DFT results

Within DFT-HSE06, BeAs₂ (C2/c, no. 15) (at 16 GPa) (remark: doubtful) is found to have an average electron effective mass of 0.34 m0. SnPbAs2 (R3m) (+2.4% shear strain between [11-20] and [1-100]) was studied in r²SCAN+rVV10, where its average nearest-neighbour interatomic distance equals 2.881 Å, its shortest Sn nearest-neighbour distance equals 2.818 Å and its longest Sn–neighbour distance in the first coordination sphere equals 2.926 Å. cyanogen (Pbca, no. 61) (at 2 GPa) was studied in vdW-DF3-opt2, where its directional harmonic mean hole mass ⟨1/mh*⟩⁻¹ equals 2.700 m0. Measurements on unstrained Fe2O3 (R-3c) find a volume of 10.06 Å³/atom (diffraction). post-perovskite ferric oxide (Cmcm, no. 63) ((010) plane strained biaxially by +1.2%) was studied in DFT-PBEsol (remark: doubtful), where its mean atomic volume equals 9 A^3/atom. Within DFT-PBEsol, Ba₆SnO₈ (Fm3̄m, no. 225) ((001) plane strained biaxially by +1.5%) is found to have a mean atomic volume of 21 A^3/atom. Within TASK, LaCrO4 (I41/a) (spins alternating (001) planes) is found to have a DOS near EF (about ±0.4 eV) of 0.366 states/eV per atom and a maximum site-projected spin moment of 1.095 μ_B. GdTaS₄ (C2/c, no. 15) was studied in DFT-HSE06, where its computed energy gap equals 1.0 eV. Within DFT-PBEsol, Au₇Ni₂ (P3̄1m, no. 162) is found to have a mean atomic volume of 16 A^3/atom.